First-principles data

Task: estimate the DFT-PBEsol result for Nb5ZrCN5 (space group P3m1).
Answer: volume per atom 10.7 A^3/atom

Task: estimate the PET-OMat-S (machine-learned potential) result for NiPtFe (space group P3m1) ((0001) biaxial strain, ε = +2%).
Answer: volume per atom 13.4 A^3/atom

Task: estimate the DFT-PBEsol result for Nb3CaBa2O9 (space group Cmmm) (uniaxial [100] strain of +2%).
Answer: volume per atom 13.3 A^3/atom

Task: estimate the DFT (LDA) result for NbTa3C4 (space group R-3m) ((0001) biaxial strain, ε = +3%).
Answer: volume per atom 11.2 A^3/atom

Q: What does DFT-r2SCAN give for TiZrSr2O6 (space group I4/m) (uniaxial [110] strain of -2.25%)?
A: The volume per atom is 12.8 A^3/atom.

Q: What does PBE+D3(BJ) give for ReMoS4 (space group Pm) ((001) biaxial strain, ε = +2%)?
A: The volume per atom is 17.4 A^3/atom.

Q: What does PET-OMat-S (machine-learned potential) give for GeSi2N4 (space group P21/m)?
A: The volume per atom is 11.3 A^3/atom.

Q: What does DFT-r2SCAN give for NbFeBa2O6 (space group P4/mmm) (uniaxial [001] strain of +1.2%) (remark: not the ground state)?
A: The volume per atom is 13.5 A^3/atom.

Q: What does MACE-MPA-0 (machine-learned potential) give for In2AlAs2Sb (space group P3m1) (-0.8% biaxial strain in the (0001) plane)?
A: The volume per atom is 29.0 A^3/atom.

Q: What does DFT-PBEsol give for HgInO (space group Cmme) (P = 9 GPa)?
A: The volume per atom is 17.4 A^3/atom.

Task: estimate the WC result for GaBaGeH (space group P3m1).
Answer: volume per atom 20.7 A^3/atom

Task: estimate the PET-MAD-S 1.6 (machine-learned potential) result for TiCaO3 (space group P4mm) (remark: doubtful: it relaxed to a cell whose proportions differ from the given one's by over 8%).
Answer: volume per atom 11.7 A^3/atom
Experimentally, TiCaO3 (Pnma) has a volume of 11.17 Å³/atom (298 K, diffraction).

Q: What does DFT-PBEsol give for 3C-SiC ((001) biaxial strain, ε = -2%)?
A: The volume per atom is 10.1 A^3/atom.
Experiment gives unstrained SiC (F-43m) a volume of 10.35 Å³/atom (diffraction).

Task: estimate the MACE-MPA-0 (machine-learned potential) result for Zn3MgO4 (space group Pmm2).
Answer: volume per atom 12.4 A^3/atom

Q: What does MACE-MPA-0 (machine-learned potential) give for CsKMgSe2 (space group P-4m2)?
A: The volume per atom is 36.0 A^3/atom.

Q: What does DFT-r2SCAN give for Cu3Au-type MnNi3?
A: The volume per atom is 11.2 A^3/atom.
Experimentally, it has a volume of 11.60 Å³/atom (diffraction).